First-principles data

BaMg$_{2}$N$_{2}$ (#164), under an applied pressure of 3 GPa by r2SCAN (remark: without LO-TO splitting) → maximum zone-center phonon frequency (no LO-TO splitting) 514 cm-1
Ga$_{4}$AlAs$_{5}$ (#82) by PBEsol (remark: without LO-TO splitting) → maximum zone-center phonon frequency (no LO-TO splitting) 345 cm-1
LiYOSe (#160) by PBEsol (remark: without LO-TO splitting) → maximum zone-center phonon frequency (no LO-TO splitting) 381 cm-1
Hf$_{3}$ZrCN$_{3}$ (#71) by PBEsol (remark: without LO-TO splitting) → maximum zone-center phonon frequency (no LO-TO splitting) 615 cm-1
Cs4Li4Te3Se (I4mm) by r2SCAN (remark: without LO-TO splitting) → maximum zone-center phonon frequency (no LO-TO splitting) 319 cm-1
InGa$_{4}$N$_{3}$As$_{2}$ (#160) by MACE-MPA-0 (machine-learned potential) (remark: without LO-TO splitting) → maximum zone-center phonon frequency (no LO-TO splitting) 495 cm-1
Sr$_{2}$SH$_{2}$ (#139) by PBEsol (remark: without LO-TO splitting) → maximum zone-center phonon frequency (no LO-TO splitting) 961 cm-1
MgO (Fm-3m), +0.8% uniaxial strain along [110] by PBEsol (remark: without LO-TO splitting) → maximum zone-center phonon frequency (no LO-TO splitting) 396 cm-1; vs experiment: unstrained MgO (rocksalt, Fm-3m): highest zone-centre phonon 396 cm⁻¹ (single crystal, 300 K, infrared spectroscopic ellipsometry)
ScAgPdIn (F-43m) by r2SCAN (remark: without LO-TO splitting) → maximum zone-center phonon frequency (no LO-TO splitting) 205 cm-1
SnGeO$_{2}$ (#129), +2% uniaxial deformation along [100], cell otherwise fixed by rev-vdW-DF2 (remark: without LO-TO splitting) → maximum zone-center phonon frequency (no LO-TO splitting) 503 cm-1
LaMo$_{2}$Si$_{2}$N (#139) by HISS (remark: without LO-TO splitting) → maximum zone-center phonon frequency (no LO-TO splitting) 1036 cm-1
TaNi$_{2}$Si$_{2}$ (#139) by PBEsol (remark: without LO-TO splitting) → maximum zone-center phonon frequency (no LO-TO splitting) 562 cm-1
ZrMnZn$_{4}$ (#216) by MACE-MPA-0 (machine-learned potential) (remark: without LO-TO splitting) → maximum zone-center phonon frequency (no LO-TO splitting) 286 cm-1
Ga$_{4}$InAs$_{5}$ (#119) by PBEsol (remark: without LO-TO splitting) → maximum zone-center phonon frequency (no LO-TO splitting) 268 cm-1
LaPtGe$_{2}$Si (#107) by MACE-MPA-0 (machine-learned potential) (remark: without LO-TO splitting) → maximum zone-center phonon frequency (no LO-TO splitting) 322 cm-1
TlCdInCl$_{6}$ (#149), same cell size and shape as TlHgInCl$_{6}$ by PBEsol (remark: without LO-TO splitting) → maximum zone-center phonon frequency (no LO-TO splitting) 258 cm-1
HfNbN$_{2}$ (#51) by PET-OMat-S (machine-learned potential) (remark: without LO-TO splitting) → maximum zone-center phonon frequency (no LO-TO splitting) 631 cm-1
CaInF$_{6}$ (#225) by r2SCAN (remark: without LO-TO splitting) → maximum zone-center phonon frequency (no LO-TO splitting) 538 cm-1
Cs$_{3}$Au$_{2}$I (#71) by MACE-MPA-0+D3(BJ) (machine-learned potential) (remark: without LO-TO splitting) → maximum zone-center phonon frequency (no LO-TO splitting) 95 cm-1
ScAlN$_{2}$ (#160), (0001) biaxial strain, ε = +1% by PET-OMAD-S (machine-learned potential) (remark: without LO-TO splitting) → maximum zone-center phonon frequency (no LO-TO splitting) 680 cm-1
Sc3Cu2Zn3 (P-62m) by PBEsol (remark: without LO-TO splitting) → maximum zone-center phonon frequency (no LO-TO splitting) 235 cm-1
bismuth indate (#161) by r2SCAN (remark: without LO-TO splitting) → maximum zone-center phonon frequency (no LO-TO splitting) 615 cm-1
CsCdAs (#12), same cell size and shape as CsZnAs by r2SCAN (remark: without LO-TO splitting) → maximum zone-center phonon frequency (no LO-TO splitting) 240 cm-1
Li$_{2}$MgZnAs$_{2}$ (#115) by PBEsol (remark: without LO-TO splitting) → maximum zone-center phonon frequency (no LO-TO splitting) 407 cm-1
Zn5NiO6 (C2/m) by PBEsol (remark: without LO-TO splitting) → maximum zone-center phonon frequency (no LO-TO splitting) 499 cm-1
NbV$_{3}$Ni$_{2}$ (#42) by r2SCAN (remark: without LO-TO splitting) → maximum zone-center phonon frequency (no LO-TO splitting) 386 cm-1
Zr$_{2}$AgAs$_{4}$ (#115) by PBEsol (remark: without LO-TO splitting) → maximum zone-center phonon frequency (no LO-TO splitting) 234 cm-1
zinc metatitanate (#2) by r2SCAN+D3(BJ) (remark: without LO-TO splitting) → maximum zone-center phonon frequency (no LO-TO splitting) 848 cm-1
δ′-NbN (P63/mmc), at 2.5 GPa by PBEsol (remark: without LO-TO splitting) → maximum zone-center phonon frequency (no LO-TO splitting) 669 cm-1
yttrium(III) selenide (#12) by PBEsol (remark: without LO-TO splitting) → maximum zone-center phonon frequency (no LO-TO splitting) 222 cm-1
BaCu$_{2}$Al (#166), +2.25% strain applied along the [0001] axis by HSE06 (remark: without LO-TO splitting) → maximum zone-center phonon frequency (no LO-TO splitting) 295 cm-1
Ca$_{2}$MgN$_{2}$ (#12), (001) biaxial strain, ε = +0.5% by MACE-MPA-0 (machine-learned potential) (remark: without LO-TO splitting) → maximum zone-center phonon frequency (no LO-TO splitting) 521 cm-1